compound; symmetry; case; observed; theory; remark; result
trigonal VCo2; P-3m1, #164; -; -; DFT-PBE; -; "total density of states (TDOS) at EF 1.343 states/eV per atom; mean magnitude of the group velocity on the Fermi surface 2.656 10⁵ m/s; spin polarization P close to the Fermi level -24.58 %; largest local magnetic moment (spin contribution) 0.864 Bohr magnetons"
monoclinic SnGeSiN4; Pm, #6; -; -; DFT-PBE; doubtful: it includes the strain energy of another functional's geometry; formation energy from the elements -0.09 eV per atom
hexagonal-diamond Ge; P63/mmc; +1.2% biaxial strain in the (0001) plane; -; DFT-PBEsol; -; lowest optical phonon frequency at Γ (imaginary shown as negative) 50.74 1/cm
NbIr; Pmma; -; -; DFT-PBE; doubtful; mean magnitude of the group velocity on the Fermi surface 4.152 10⁵ m/s
rhombohedral Sb; R-3m, #166; -; -; DFT (r2SCAN); doubtful; density of states within about 0.4 eV of the Fermi energy 0.134 states/eV per atom
orthorhombic Co3Pd2Ge2Si3; Cmmm, #65; at 4 GPa; -; DFT-PBEsol; -; "a 3.843 Å; cell length b 25.04 Å; unit-cell edge length c 2.628 Å; density 8.131 g/cc; average nearest-neighbour interatomic distance 2.377 Å; minimum first-shell distance around Ge 2.350 Å"
hexagonal Sc5C3N; P6_3mc, #186; -; -; PET-OMat-S (machine-learned potential); -; K0 118 GPa
tetragonal WO3; P4/nmm, #129; -; -; DFT-PBE; without LO-TO splitting; highest phonon wavenumber at q = 0 (without LO–TO splitting) 1011 1/cm
cubic ZnMn2Te4; Fd-3m, #227; -; -; DFT-PBEsol; -; "density of states within about 0.4 eV of the Fermi energy 0.477 states/eV per atom; spin polarization P close to the Fermi level 42.19 %; largest local magnetic moment (spin contribution) 3.797 Bohr magnetons"
LiCuCl2; P4/mmm; -; -; DFT-PBEsol; -; lowest optical phonon frequency at Γ (imaginary shown as negative) -144.9 1/cm
Al2PAs; R3m; -; -; PBE+D3(BJ); -; formation energy from the elements -0.50 eV per atom
rhombohedral Cd2SeTe; R-3m, #166; -; -; DFT (r2SCAN); -; "density of states within about 0.2 eV of the Fermi energy 0.221 states/eV per atom; mean magnitude of the group velocity on the Fermi surface 4.420 10⁵ m/s"
rhombohedral B13C2; -; -1.5% biaxial strain in the (10-10) plane; -; MACE-MPA-0 (machine-learned potential); -; V/N 7.3 Å³ per atom
Sb2Te3; -; sheet; -; PET-MAD-S 1.6 (machine-learned potential); -; average two-dimensional elastic modulus E2D 44.36 N/m
CsCl-type TlY; -; -; volume 26.39 Å³/atom (diffraction); PET-OMAD-S (machine-learned potential); -; V/N 26.0 Å³ per atom
trigonal LaYO3; P3m1, #156; -; -; revPBE; -; formation energy from the elements -3.28 eV per atom
orthorhombic CoGe; Pnma, #62; -; -; DFT (r2SCAN); -; density of states within about 0.2 eV of the Fermi energy 0.689 states/eV per atom
brookite TiO2; -; +1.6% biaxial strain in the (010) plane; unstrained TiO2 (anatase, I41/amd): electron mass 1 m_e (smallest effective mass, slightly oxygen-deficient); DFT-PBEsol; -; me* 1.31 m0
rhombohedral RuFe3Pb4; R3, #146; -; -; PET-OMat-S (machine-learned potential); doubtful: it relaxed to a cell whose proportions differ from the given one's by over 8%; formation energy from the elements 0.56 eV per atom
rhombohedral ZrTaSi2; R-3m, #166; -; -; DFT-PBE; without LO-TO splitting; highest phonon wavenumber at q = 0 (without LO–TO splitting) 361 1/cm
Si2CGe; P-4m2; -; -; PET-OMat-S (machine-learned potential); -; V/N 15.4 Å³ per atom
SnGeSeTe; -; sheet, +1.6% uniaxial strain along a shortest lattice vector, other dimensions held; -; rev-vdW-DF2; -; "average nearest-neighbour interatomic distance 2.729 Å; separation of the outermost nuclei along the surface normal 8.668 Å; minimum first-shell distance around Sn 2.728 Å; maximum first-shell bond length around tin 3.262 Å"
monoclinic Pt2Ni2GeSi3; Pm, #6; -; -; SCAN; -; density of states within about 0.2 eV of the Fermi energy 0.333 states/eV per atom
BiSbS3; -; sheet; -; revPBE+D3(BJ); -; theoretical Eg 0.77 eV